Computed values

We ran HSE06 hybrid DFT on a Ga-for-Al substitution (Ga_Al) (site 6 of 7) in Al₇As₆InP₂ (#6) (1 in 14) and found that its calculated widest gap in the density of states around EF is 2.096 eV and its calculated E_LUMO − E_HOMO is 2.096 eV. We ran DD-r²SCANH on a Sn-for-As substitution (Sn_As) (9-fold site) in As₂CsCu₂Rb₃ (#6) (25% Sn) and found that its calculated widest gap in the density of states around EF is 1.138 eV, its calculated E_LUMO − E_HOMO is 1.138 eV, its net μ_spin per cell is 1 μB and its largest on-site spin moment is 0.174 μB. We ran HISS on a Bi-for-Sn substitution (Bi_Sn) (next to 4 S and 2 Te) in a sheet of ordered SnS₁.₅Te₀.₅ (1 in 12) and found that its calculated widest gap in the density of states around EF is 0.830 eV and its largest on-site spin moment is 0.198 μB. We ran r2SCAN meta-GGA on a Se-for-S substitution (Se_S) (site 2 of 2) in S₃Sc₂ (#70) (1 in 24) and found that its calculated widest gap in the density of states around EF is 1.342 eV and its calculated E_LUMO − E_HOMO is 1.342 eV. Measurements on undoped S3Sc2 (Fddd) find a band gap of 2.8 eV. We ran HISS on a Na-for-Li substitution (Na_Li) in LiMoO₄Rb (#9) (1 in 4) and found that its calculated widest gap in the density of states around EF is 7.164 eV and its calculated E_LUMO − E_HOMO is 7.164 eV. When a neutral Nb vacancy (V_Nb) in AlHfNbO₆ (#102) (36-atom cell) is calculated with RS-DDH, the calculated widest gap in the density of states around EF is 2.363 eV, the calculated E_LUMO − E_HOMO is 2.363 eV, the net μ_spin per cell is 5 μB and the largest on-site spin moment is 1.110 μB. When Sc substituting for Y (site 1 of 2) in Y2Te3 (Fddd) (1 in 16) is calculated with HSE12s, the calculated widest gap in the density of states around EF is 1.238 eV and the calculated E_LUMO − E_HOMO is 1.238 eV. When Bi2InSe4Cl (C2/m) is calculated with rVV10+SOC (remark: doubtful), the calculated widest gap in the density of states around EF is 0.758 eV and the calculated E_LUMO − E_HOMO is 0.758 eV. We ran r2SCAN meta-GGA on a neutral Al vacancy (V_Al) in Al₂Se₄Te (#87) (28-atom cell) (remark: doubtful: the moment doesn't fit the electron count, so bands are partly filled on this k-mesh) and found that its calculated widest gap in the density of states around EF is 1.018 eV and its calculated E_LUMO − E_HOMO is 0.000 eV. When neutral antisite Ir on the Ta sublattice (Ir_Ta) (site 2 of 4) in Ge₂Ir₂TaV (#6) (48-atom cell) is calculated with HSE06 hybrid DFT, the calculated widest gap in the density of states around EF is 0.861 eV and the calculated E_LUMO − E_HOMO is 0.861 eV. When In5GaP4As2 (P-4m2) is calculated with DD-PBE0, the calculated widest gap in the density of states around EF is 0.709 eV and the calculated E_LUMO − E_HOMO is 0.709 eV. When Lu substituting for Hf (site 2 of 2) in Hf3N4 (C2/m) (1 in 12) is calculated with TPSSh, the calculated widest gap in the density of states around EF is 1.357 eV and the calculated E_LUMO − E_HOMO is 0.000 eV. Measurements on undoped Hf3N4 (I-43d) find a band gap of 1.8 eV (at an unstated temperature, by x-ray absorption and emission).